NbRu3O8 (C2/m), at 5 GPa
functional: WC
volume: 11 Å³ per atom

NaZn4As3 (R-3m)
functional: PET-OMAD-S (machine-learned potential)
volume: 20 Å³ per atom
measured: volume = 20.61 Å³/atom (200 K, diffraction)